1. Cs2NaYbCl6 (Fm-3m), -1.2% biaxial strain in the (001) plane: TASK (remark: doubtful) hole effective mass m$_h$* harmonically averaged over directions 1.986 mₑ
2. TaNbO$_5$ (Pm, #6), at 10 GPa: WC calculated E$_g$ 2.48 eV
3. Nb2NiAl3 (P63/mmc), -2.4% biaxial strain in the (10-10) plane: PBEsol V/N 14.1 Å³/atom
4. HgZnO2 (R-3m), -2.4% biaxial strain in the (10-10) plane: PBEsol (remark: doubtful: a label or description may not fit the structure that was computed) hole effective mass m$_h$* harmonically averaged over directions 1.092 mₑ, E(ε) − E(0) 11.58 meV/atom, direction-averaged in-plane stress σ$_{ip}$ (positive for tension) -5.322 GPa
5. Ta$_3$B$_2$ (P4/mbm, #127): r2SCAN bulk modulus B 273 GPa
6. CdCu$_3$O$_4$ (Pm-3n, #223): r2SCAN V/N 10.7 Å³/atom
7. ordered Zn$_{0.25}$Cd$_{0.75}$Te (Pm-3m, #221): HSE06 (remark: without LO-TO splitting) maximum zone-center phonon frequency (no LO-TO splitting) 120 cm^-1
8. Sn$_6$Ge$_7$Pb$_3$ (Pm, #6): r2SCAN density of states within about 0.4 eV of the Fermi energy 0.180 states/eV per atom
9. ordered GaP$_{0.6}$As$_{0.4}$ (C2, #5), under biaxial strain of -3% in the (010) plane, other dimensions fixed: rSCAN hole effective mass m$_h$* harmonically averaged over directions 0.211 mₑ
10. AgAlGeS$_4$ (I-4, #82): r2SCAN Im(ñ) at 193 nm 1.499
11. La2AsN (P4/mmm), +2.4% uniaxial strain along [110]: PBEsol calculated E$_g$ 0.00 eV
12. Y$_2$Ni$_3$MnGe$_4$ (P-4m2, #115), biaxial ε$_∥$ = -0.8%, (001) plane: r2SCAN out-of-plane strain ε$_⊥$ for the (001) orientation 0.772 %
13. ilmenite-type LiNbO$_3$ (R-3, #148): HSE06 calculated E$_g$ 5.61 eV; vs experiment: LiNbO3 (phase not stated): band gap 4.19 eV (6 K, indirect, optical absorption)
14. L12 PdCu3 (Pm-3m): HSE06 calculated E$_g$ 0.00 eV; vs experiment: PdCu3 (Fm-3m): band gap 0 eV (a metal, no gap)
15. InTe$_2$ (P-3m1, #164): LDA density of states within about 0.2 eV of the Fermi energy 0.516 states/eV per atom, average v$_F$ 8.546 10⁵ m/s
16. alpha-Fe$_2$O$_3$ (R-3c, #167), at 10 GPa: optB88-vdW+SOC (remark: doubtful: the result may owe much to the strain of another method's geometry) calculated E$_g$ 0.00 eV; vs experiment: Fe2O3 (hematite, R-3c): band gap 2.1 eV (n-type)
17. LaAu2BiS4 (P2/m): vdW-DF-cx calculated E$_g$ 0.00 eV
18. Ni$_3$AuSn$_2$Sb (Cm, #8), biaxial ε$_∥$ = +1%, (001) plane: r2SCAN V/N 17.5 Å³/atom
19. TaNbRuCo$_3$ (R3m, #160), biaxial ε$_∥$ = +1.6%, (11-20) plane: MACE-MPA-0 (machine-learned potential) E(ε) − E(0) 6.655 meV/atom, direction-averaged in-plane stress σ$_{ip}$ (positive for tension) 4.778 GPa
20. Ge6H16O4P2 (P-1): vdW-DF-cx (remark: doubtful) electron band mass 0.79 mₑ
21. W$_2$Co$_3$Cu (R-3m, #166), in the Nb$_2$Co$_3$Cu lattice: PET-OMat-S (machine-learned potential) bulk modulus B 203 GPa
22. stannite-type Cu$_2$MnSnS$_4$, uniaxial [001] strain of +1%: LDA density of states within about 0.2 eV of the Fermi energy 0.177 states/eV per atom, spin polarisation of the electronic states near the Fermi level 27.87 %, largest on-site spin moment 4.175 Bohr magnetons; vs experiment: unstrained Cu2MnSnS4 (I-42m): ordered moment 4.28 μB (single crystal, for Mn, 2 K, single-crystal neutron diffraction)
23. BaLaPSe (R3m), on the lattice of SrLaPSe: mTASK hole effective mass m$_h$* harmonically averaged over directions 0.720 mₑ
24. TaSnSi$_6$C$_4$Ge$_4$ (Amm2, #38): HSE06 density of states within about 0.4 eV of the Fermi energy 0.212 states/eV per atom
25. LaLiIn5 (P4/mmm): HSE06 V/N 25.4 Å³/atom
26. TiAu$_6$Sn (C2/m, #12), biaxial ε$_∥$ = +0.75%, (001) plane: PBEsol V/N 17.5 Å³/atom
27. Ni7Cu2 (C2/m), on the lattice of Pd7Cu2: AM05 net spin moment 0.48 μB/atom
28. Ta$_3$Co$_5$ (Cmmm, #65), uniaxial [010] strain of -2.4%: r2SCAN density of states within about 0.2 eV of the Fermi energy 0.855 states/eV per atom, E(ε) − E(0) 5.433 meV/atom, tension-positive uniaxial stress -5.363 GPa
29. Al$_2$TaNbO$_8$ (P2, #3): MACE-MPA-0+D3(BJ) (machine-learned potential) Voigt–Reuss–Hill shear modulus 88.99 GPa, aggregate Young's modulus Y (VRH) 231.9 GPa, Hill-averaged Poisson ratio 0.303, aggregate compressional wave velocity V$_P$ 7.143 km s⁻¹, S-wave velocity of the polycrystalline material 3.797 km s⁻¹, θ$_D$ from elastic constants 582.1 K
30. Fe$_4$CoIn$_2$ (R-3m, #166), uniaxial [0001] strain of +0.75%: PET-OMat-S (machine-learned potential) V/N 14.1 Å³/atom
31. chalcopyrite MgSiN$_2$ (I-42d, #122): WC electron band mass 0.42 mₑ
32. CaLaGdCu$_6$ (P6$_3$/mmc, #194): r2SCAN V/N 19.4 Å³/atom